Computed values

PET-MAD-S 1.6 (machine-learned potential) predicts that GaAl<sub>3</sub>AsSb<sub>3</sub> (No. 8) (remark: without LO-TO splitting) has an ω<sub>max</sub>(Γ) of 344 cm-1. DFT-PBEsol predicts that CuPt-ordered In<sub>2</sub>PAs (+0.5% uniaxial strain along [0001]) (remark: without LO-TO splitting) has an ω<sub>max</sub>(Γ) of 299 cm-1. PET-MAD-S 1.6 (machine-learned potential) predicts that CsCl-type cesium iodide (No. 221) (remark: without LO-TO splitting) has an ω<sub>max</sub>(Γ) of 58 cm-1. As measured, it has a highest zone-centre phonon of 63.71 cm⁻¹ (measured phonon dispersion). MACE-MPA-0 (machine-learned potential) gives Pb3TiO5 (I4/mcm) (remark: without LO-TO splitting) an ω<sub>max</sub>(Γ) of 731 cm-1. MACE-MPA-0 (machine-learned potential) gives PdPtSi2 (P21/m) (remark: without LO-TO splitting) an ω<sub>max</sub>(Γ) of 349 cm-1. DFT (r2SCAN) gives Ba<sub>2</sub>H<sub>3</sub>NS<sub>6</sub> (No. 189) (remark: without LO-TO splitting) an ω<sub>max</sub>(Γ) of 2637 cm-1. rigid-ion Morse (force field) gives lithium orthosilicate (Li<sub>4</sub>SiO<sub>4</sub>) (No. 63) (remark: without LO-TO splitting) an ω<sub>max</sub>(Γ) of 911 cm-1. DFT-PBEsol gives HZO (HfZrO<sub>4</sub>) (No. 7) (-2.4% biaxial strain in the (001) plane, other dimensions held) (remark: without LO-TO splitting) an ω<sub>max</sub>(Γ) of 756 cm-1. DFT (LDA) gives a two-dimensional crystal of molybdenum diselenide (MoSe<sub>2</sub>) (on the lattice of MoS2) (remark: without LO-TO splitting) an ω<sub>max</sub>(Γ) of 368 cm-1. SevenNet-l3i5 (machine-learned potential) predicts that the titanium tantalum niobium silicide TiTaNbSi<sub>6</sub> (No. 3) (remark: without LO-TO splitting) has an ω<sub>max</sub>(Γ) of 396 cm-1. GFN1-xTB (tight binding) gives a two-dimensional crystal of molybdenum disulfide (MoS<sub>2</sub>) (remark: without LO-TO splitting) an ω<sub>max</sub>(Γ) of 410 cm-1. PET-OMat-S (machine-learned potential) gives the gallium aluminum arsenide GaAl<sub>2</sub>As<sub>3</sub> (No. 63) (remark: without LO-TO splitting) an ω<sub>max</sub>(Γ) of 336 cm-1.